1. Zr<sub>3</sub>Mo<sub>2</sub>Si<sub>3</sub> [P6<sub>3</sub>/mcm, No. 193]: revTPSS density of states within about 0.4 eV of the Fermi energy 0.555 states/eV per atom
2. AuAg3 [R-3m]: DFT-PBEsol ρ 12.92 g cm⁻³, average nearest-neighbor distance ⟨d<sub>NN</sub>⟩ 2.860 Å, a-axis length 2.876 Å, unit-cell parameter c 28.01 Å, average distance from the Ag site to its 12 nearest neighbors 2.869 Å
3. Ba<sub>2</sub>SnPbO<sub>6</sub> [P4/mmm, No. 123]: DFT-r2SCAN heat of formation -2.2 eV per atom
4. TaCo<sub>6</sub>Ge<sub>6</sub> [P6/mmm, No. 191]: DFT-PBEsol atomic volume 13 Å³ per atom
5. Si [Ia-3], +3% biaxial strain in the (001) plane: SCC-DFTB (tight binding) strain energy per atom 21.72 meV/atom, average in-plane normal stress (+ tensile, − compressive) 5.996 GPa
6. ZrWMo<sub>2</sub>N<sub>4</sub> [P-3m1, No. 164]: SevenNet-l3i5 (machine-learned potential) incompressibility 394 GPa
7. CrTaSe4 [Cmmm]: DFT-PBEsol atomic volume 22 Å³ per atom
8. NbMo<sub>3</sub>C<sub>2</sub>N<sub>2</sub> [P3m1, No. 156]: DFT-r2SCAN a-axis length 2.903 Å, unit-cell parameter c 11.43 Å, ρ 8.612 g cm⁻³, average nearest-neighbor distance ⟨d<sub>NN</sub>⟩ 2.169 Å, minimum distance from Mo to its nearest neighbors 2.140 Å, longest Mo–neighbour distance in the first coordination sphere 2.259 Å
9. ordered PdGe<sub>0.5</sub>Si<sub>0.5</sub> [Pmc2<sub>1</sub>, No. 26], [001]–[100] shear strain: +5.4%: DFT-PBEsol calculated E<sub>gap</sub> 0.0 eV
10. WSeTe [P63mc]: PBE+D3(BJ) atomic volume 22 Å³ per atom
11. TaSbO<sub>5</sub> [I4mm, No. 107]: DFT-PBE calculated lowest direct band-gap energy E<sub>dir</sub> 1.419 eV
12. NiFe [R-3m, No. 166], -1.6% equibiaxial strain in (0001): DFT-PBE density of states within about 0.2 eV of the Fermi energy 0.877 states/eV per atom, mean magnitude of the group velocity on the Fermi surface 3.531 10⁵ m/s, spin polarization P close to the Fermi level -53.67 %, highest spin moment of any atom 2.465 μB, average in-plane normal stress (+ tensile, − compressive) -6.274 GPa [experiment: unstrained NiFe (alloy, Fm-3m): ordered moment = 2.6 μB (for Fe, neutron diffuse scattering)]